First-principles data

AlCdCuTe3 in C2221 was studied in HSEsol, where its theoretical E_g equals 1.92 eV.
orthorhombic LaLuO3 was studied in DD-RSH-CAM with spin-orbit coupling, where its theoretical E_g equals 7.56 eV. Experiment gives it an optical gap of 5.6 eV (at an unstated temperature, on a single crystal).
Within DD-RSH-CAM with spin-orbit coupling, tetragonal O4SrW is found to have a theoretical E_g of 7.87 eV.
Within DFT-r2SCAN, AlMnRu2 in Fm-3m is found to have a theoretical E_g of 0.00 eV.
α-B3O6Sm was studied in DFT-HSE06 (remark: 4f levels left out), where its theoretical E_g equals 7.40 eV.
Within DFT-HSE06, hexagonal Li2O2 in P63/mmc is found to have a theoretical E_g of 4.69 eV. Measurements on it find an optical gap of 3.0 eV (powder, 295 K, UV/Vis diffuse reflectance).
Within DFT-HSE06, Ag2BInSe4 in I-4 is found to have a theoretical E_g of 1.52 eV.
calcium ferrite-type Al2CaO4 was studied in an optimally tuned hybrid, where its theoretical E_g equals 8.21 eV.
Cu2BeSiTe4 in I-42m was studied in DFT-HSE06, where its theoretical E_g equals 0.81 eV.
Zn3Ga2O6 in R3m was studied in DFT-HSE06, where its theoretical E_g equals 2.81 eV.
AuTe3Y4 in Pm-3m was studied in r²SCAN+rVV10, where its theoretical E_g equals 0.00 eV.
Within r²SCANh, CdGeLi2S4 in Pmn21 is found to have a theoretical E_g of 3.49 eV. In experiments on it, the optical gap is 3.1 eV (at an unstated temperature, by diffuse reflectance).